Computed values

Calculations on orthorhombic lutetium hafnium tantalum nitride (LuHfTaN4) (Pnma) with TASK yield a computed difference between the minimum direct gap and the fundamental gap with the TASK functional of 0.08 eV.
Calculations on tetragonal barium magnesium carbide (BaMgC) (P4/nmm) with r²SCAN yield an atomic volume of 25.5 Å3/atom.
Calculations on orthorhombic intermetallic Co5Pt4 (Cmcm) with r²SCAN yield an atomic volume of 13.1 Å3/atom.
With r2SCAN+rVV10, we obtain for orthorhombic K6Li3Al3Sb2As4 (Ibam) a compression modulus of 28 GPa.
With r2SCAN+rVV10, we obtain for monoclinic Cu2Zn2Ge3I12 (C2/m) an atomic volume of 33.9 Å3/atom.
Calculations on tetragonal intermetallic La4NiBi2 (312) (I-42d) (spin-unpolarized) with GGA-PBEsol (remark: perhaps lowered by a distortion) yield a surface energy of 0.89 J/m^2.
With DFT-LDA, we obtain for tetragonal tungsten silicide (W5Si3) (P4/nmm) an atomic volume of 14.1 Å3/atom.
Calculations on Rb2GdScO4 (P2/c) with r2SCAN+rVV10 yield a ΔHf of -2.95 eV per atom.
With r2SCAN+U, we obtain for Sr3FeGaO6 (Cmcm) an elastic shear modulus of 62 GPa and a modulus of elasticity in tension of 159 GPa.
Calculations on tetragonal iron rhodium oxide (FeRh2O4) (I4_1/amd) with r2SCAN+U yield a compression modulus of 196 GPa.
With r²SCAN, we obtain for tetragonal intermetallic MnNiAl2 (P4/mmm) a compression modulus of 113 GPa.
With r2SCAN+U, we obtain for LiMoO2 (R-3m) an atomic volume of 10.2 Å3/atom.
Calculations on orthorhombic intermetallic TiFeCo (121) (Imma) with r²SCAN yield a work function φ of 4.30 eV.
Calculations on triclinic Cs8As2Se7 (P-1) with r2SCAN+rVV10 yield a total magnetic moment per atom of 0.00 μB per atom.
Calculations on orthorhombic intermetallic YAu3Zn2 (Cmmm) with r²SCAN yield a total magnetic moment per atom of 0.00 μB per atom.
Calculations on hexagonal yttrium nickel germanide (YNiGe) (P6_3/mmc) with r²SCAN yield a total magnetic moment per atom of 0.12 μB per atom.
With r2SCAN+rVV10, we obtain for marcasite LiO2 (Pnnm) an atomic volume of 8.8 Å3/atom. Experimentally, LiO2 (Pnnm) has a volume of 9.61 Å³/atom (diffraction).
With r2SCAN+D4, we obtain for rhombohedral Li14Pt5B10C10 (0001) (R-3m) a work function φ of 6.26 eV.
With DFT-LDA, we obtain for the (112) surface of tetragonal zirconium molybdenum germanide (Zr4MoGe3) (I4/mcm) a work function φ of 4.07 eV.
Calculations on Ba2Sr6LaAsS8 (P42/mnm) with HSE yield a computed minimum direct band gap of 1.57 eV and a bandgap calculated with spin–orbit coupling (SOC) of 1.49 eV.
Calculations on triclinic scandium titanium nitride (ScTi9N9) (P-1) with r²SCAN yield a total magnetic moment per atom of 0.00 μB per atom.
With r²SCAN, we obtain for monoclinic Ca3La2Te2O12 (P2_1/c) a ΔHf of -2.65 eV per atom.
With r2SCAN+D4, we obtain for triclinic silver tantalum fluoride (AgTa2F12) (P-1) a sliding energy barrier of 6.74 meV Å⁻² and a sliding energy barrier (higher value if there are two interlayer gaps) of 6.74 meV Å⁻².
With GW (G0W0 from r2SCAN), we obtain for orthorhombic Sc2TeSe2 (Fddd) (start: r²SCAN) a computed bandgap energy of 1.23 eV.
Calculations on tetragonal scandium selenide (Sc3Se4) (I4/mmm) with r²SCAN yield an elastic shear modulus of 50 GPa and a modulus of elasticity in tension of 122 GPa.
Calculations on Ba6Ge5N2 (Pmmn) with r²SCAN yield an atomic volume of 29.5 Å3/atom.
With r²SCAN, we obtain for tetragonal lanthanum rhodium carbide (LaRhC2) (P4_1) a ΔHf of -0.45 eV per atom.
With DD-r2SCANH with spin-orbit coupling, we obtain for orthorhombic MgBe4Se2S3 (Imm2) a lowest direct band-to-band transition energy minus band gap in DD-r2SCANH of 0.04 eV.
Calculations on the (110) surface of Ga4SnSb2Te (I-42m) with r2SCAN+rVV10 yield a surface energy of 0.65 J/m^2.
Calculations on the (001) surface of orthorhombic zirconium zinc arsenide (ZrZnAs2) (Pmmn) (slab: large) with the study of adsorption in BEEF-vdW (on RPBE's structures) yield a Bayesian error estimate σ for the adsorption energy of hydrogen (BEEF-vdW) of 0.07 eV, a BEEF-vdW ensemble spread in ΔE_ads(OH) of 0.28 eV and a standard deviation of E_ads(H) − E_ads(OH) over the BEEF-vdW ensemble of 0.29 eV.
Calculations on orthorhombic ordered NaSn0.5Ge0.5P (Pmn2_1) with HSE yield a computed minimum direct band gap of 1.00 eV.
Calculations on orthorhombic CuPS (Pnma) with r²SCAN yield a density ρ of 3.88 g cm⁻³ and an atomisation energy per atom of 3.63 eV per atom.